First-principles data

r²SCAN+U gives CoPt3O6 (space group Cmmm) a bulk modulus of 221 GPa.
DFT (r2SCAN) gives the (110) surface of Y5BSe4 (space group I4/m) a surface energy of 0.77 J/m2.
DFT (r2SCAN) predicts that MgBe2Te3 (space group Cc, monoclinic) has a lattice thermal conductivity along a at 300 K by the Boltzmann equation in r2SCAN of 15.77 W/(m K), a lattice thermal conductivity along b at 300 K by the Boltzmann equation in r2SCAN of 14.66 W/(m K), a lattice thermal conductivity along c at 300 K by the Boltzmann equation in r2SCAN of 15.45 W/(m K), a free path beyond which half of the heat is carried at 300 K by the Boltzmann equation in r2SCAN of 129.4 nm, a mean lattice thermal conductivity with one isotope of each element at 300 K by the Boltzmann equation in r2SCAN of 17.26 W/(m K) and a share of the heat-carrying phonons' scattering that is by four-phonon collisions at 300 K by the Boltzmann equation in r2SCAN of 9.6 %.
DFT (r2SCAN) gives RbAg3Al2 (space group Cmcm, orthorhombic) a product of λ and the phonons' mean square energy in r2SCAN of 111 meV² and a logarithmic mean energy of the phonons that couple in r2SCAN of 14.4 meV.
DFT (r2SCAN) gives calcium scandate (CaSc2O4) (space group Cmcm, orthorhombic) a volume of 11.8 Å³/atom. Measurements on CaSc2O4 (Pnma) find a volume of 12.20 Å³/atom (diffraction).
r²SCAN+rVV10 predicts that cadmium indium sulfide (CdIn2S4) (space group Fd-3m, cubic) has a formation energy of -0.82 eV/atom.
DFT (r2SCAN) gives SrCu2SiSe4 (space group I222, orthorhombic) a magnetic moment of 0.00 μB/atom.
DFT (r2SCAN) predicts that the (21-31) facet of Nb3Mo3SnGe (space group R3, rhombohedral) has a surface energy of 2.42 J/m2.
r²SCAN+U gives Cu4MnTe4 (space group C2/m, monoclinic) a density of 6.64 g/cm³, an energy above competing phases of 52 meV/atom and a states at Fermi level of 0.45 per eV per atom.
DFT (r2SCAN) predicts that Ga8As7P (space group F-43m, cubic) has a volume of 22.4 Å³/atom.
Boltzmann equation in r²SCAN+rVV10 gives cadmium tetraphosphide (CdP4) (space group P2_1/c, monoclinic) a share of the lattice thermal conductivity that is tunnelling between modes at 300 K by the Boltzmann equation in r2SCAN of 9.60 %, a ratio of the best direction's lattice thermal conductivity to the worst's at 300 K by the Boltzmann equation in r2SCAN of 1.80, a lattice thermal conductivity in its worst direction at 300 K by the Boltzmann equation in r2SCAN of 0.95 W/(m K), a mean width of the phonons, as a share of their frequency, at 300 K by the Boltzmann equation in r2SCAN of 4.75 % and a mean lattice thermal conductivity at 300 K by the Boltzmann equation in r2SCAN of 1.37 W/(m K).
r²SCAN+U predicts that AgTiF6 (space group P-1, triclinic) has a density of 4.03 g/cm³ and an energy above competing phases of -7 meV/atom.
PBEsol+DMFT at 600 K with no U on the anions, paramagnetic, at long wavelengths predicts that Fe2GeO5 (space group P-1, triclinic) has a long-wave refractive index by DMFT of 1.93.
DFT (r2SCAN) predicts that antiperovskite Ce3AlN has a density of 6.39 g/cm³, an energy above competing phases of -25 meV/atom, a cohesive energy of 4.94 eV/atom and a states at Fermi level of 0.87 per eV per atom.
DFT (r2SCAN) predicts that NdAuGa3 (space group I4mm) has a ratio of the second-greatest to the greatest of the three principal plasma energies of 1, a share of sunlight that a flat surface absorbs of 38 %, a transmittance of daylight through a film 10 nm thick of 16 %, a plasmonic quality −ε1/ε2 at 300 nm of 0.56, a reflectance at 300 nm of 59 % and a contrast of the reflectance between polarisations at 300 nm of 3 points.
DFT (r2SCAN) predicts that CaYO(BO3) (space group Pnma) has a lattice thermal conductivity in its best direction at 300 K by the Boltzmann equation in r2SCAN of 7.40 W/(m K).
r²SCAN+rVV10, with independent particles gives PmMgIn2 (space group Fm-3m) a film's extinction coefficient k at 193 nm of 1.69, a film's refractive index n at 193 nm of 0.68 and a thickness for an optical density of 3 at 193 nm of 69 nm.
hybrid DFT (HSE06) predicts that Zn3BeO4 (space group I-42m, tetragonal) (temperature: 300) has a lattice thermal conductivity in its best direction at 300 K by the Boltzmann equation in HSE06 of 25.12 W/(m K), a mean lattice thermal conductivity with one isotope of each element at 300 K by the Boltzmann equation in HSE06 of 26.47 W/(m K), a share of the heat-carrying phonons' scattering that is by four-phonon collisions at 300 K by the Boltzmann equation in HSE06 of 5.3 %, a free path beyond which half of the heat is carried at 300 K by the Boltzmann equation in HSE06 of 117.7 nm, a lattice thermal conductivity along a at 300 K by the Boltzmann equation in HSE06 of 25.12 W/(m K) and a lattice thermal conductivity along b at 300 K by the Boltzmann equation in HSE06 of 25.12 W/(m K).
r²SCAN+rVV10 predicts that the (041) surface of Ca2LaZn (space group Cmcm) has a work function of 2.94 eV.
r²SCAN+U predicts that Cu3Ta2O8 (space group P-1) has a density of 7.54 g/cm³ and an energy above competing phases of 23 meV/atom.
DFT (r2SCAN) predicts that Na2ZnSnS4 (space group I-4) has a volume of 24.5 Å³/atom.
DFT (r2SCAN) gives the (100) facet of wurtzite-derived zinc silicon nitride a surface energy of 2.14 J/m2.
first-order quasi-harmonic phonons in HSE06 (with r²SCAN's k-mesh correction) gives Sc2NiIn8 (space group P4/mmm, tetragonal) a share of the positive part of the expansion at 300 K that modes with a negative Grüneisen parameter cancel, by HSE06 of 0.00 %.
hybrid DFT (HSE06) gives KLa2NbO6 (space group P2_1/c, monoclinic) a formation energy of -3.05 eV/atom.
DFT (r2SCAN) predicts that Ba2NiRuO6 (space group P6_3/mmc, hexagonal) has a shear modulus of 60 GPa and a Young's modulus of 153 GPa.
DFT (r2SCAN) gives SrTb2Se4 (space group Pnma, orthorhombic) a shear modulus of 28 GPa and a Young's modulus of 72 GPa.
Boltzmann equation in the hybrid HSE06 predicts that GaSiO3 (space group P-31m) (temperature: 300) has a mean lattice thermal conductivity at 300 K by the Boltzmann equation in HSE06 of 44.17 W/(m K), a lattice thermal conductivity in its worst direction at 300 K by the Boltzmann equation in HSE06 of 30.80 W/(m K), a ratio of the best direction's lattice thermal conductivity to the worst's at 300 K by the Boltzmann equation in HSE06 of 1.65 and a mean width of the phonons, as a share of their frequency, at 300 K by the Boltzmann equation in HSE06 of 0.71 %.
DFT (r2SCAN) predicts that Cu2MgGeTe4 (space group I-42m, tetragonal) has a lattice thermal conductivity along a at 300 K by the Boltzmann equation in r2SCAN of 6.86 W/(m K), a lattice thermal conductivity along b at 300 K by the Boltzmann equation in r2SCAN of 6.86 W/(m K), a lattice thermal conductivity along c at 300 K by the Boltzmann equation in r2SCAN of 5.55 W/(m K), a free path beyond which half of the heat is carried at 300 K by the Boltzmann equation in r2SCAN of 106.0 nm, a mean lattice thermal conductivity with one isotope of each element at 300 K by the Boltzmann equation in r2SCAN of 6.55 W/(m K) and a share of the heat-carrying phonons' scattering that is by four-phonon collisions at 300 K by the Boltzmann equation in r2SCAN of 16.5 %.
DFT (r2SCAN) predicts that the (001) facet of Pr4Mg5Ge6 (space group Cmc2_1, orthorhombic) has a surface energy of 1.08 J/m2.
r²SCAN+rVV10 gives InSb4Te7 (space group P-3m1, trigonal) a bulk modulus of 34 GPa.
DFT (r2SCAN) predicts that Y2Pd2Al (space group C2/c) has a plasma energy in r2SCAN of 3.07 eV, a resistivity at 300 K of a square wire 8 nm wide in r2SCAN of 51.9 μΩ cm, a phonon-limited resistivity at 77 K by Ziman's formula in r2SCAN of 9.43 μΩ cm, a Drude lifetime of the electrons at 300 K in r2SCAN of 10.0 fs, a rise of the phonon-limited resistivity with temperature at 300 K of 0.354 % per K and a ratio of the highest to the lowest resistivity by direction in r2SCAN of 2.23.
DFT (r2SCAN) gives Mg7Pd2Ga2 (space group C2/m, monoclinic) a product of λ and the phonons' mean square energy in r2SCAN, with any correction for spin-orbit coupling of 112 meV² and a logarithmic mean energy of the phonons that couple of 14.7 meV.